Ru2PdNiSiGe3 in #1, ordered P1 structure with 17% unlike-atom pairs | N12 | theoretical bandgap: 0.00 eV
C2H6N10O2 in #2 | optB86b-vdW | theoretical bandgap: 3.44 eV
CaNiBr6 in #148 | HSE06 hybrid DFT | theoretical bandgap: 1.24 eV
Mg6SnAl in P4/mmm, +1.5% biaxial strain in the (100) plane, other dimensions held | r²SCAN+D3(BJ) | theoretical bandgap: 0.00 eV
TiTaNiAl5 in #3 | LAK | theoretical bandgap: 0.00 eV
beta-TeO2 in Pbca, +1.6% uniaxial strain along [001], other dimensions held | DD-r²SCANH | theoretical bandgap: 4.18 eV [experiment: unstrained TeO2 (Pbca): optical gap = 3.7 eV (optical absorption)]
Zr4GaB in #124, at 10 GPa | AM05 | theoretical bandgap: 0.00 eV
Y2GaInN4 in Cmmm, on the lattice of Y2ScInN4 | optB88-vdW | theoretical bandgap: 0.00 eV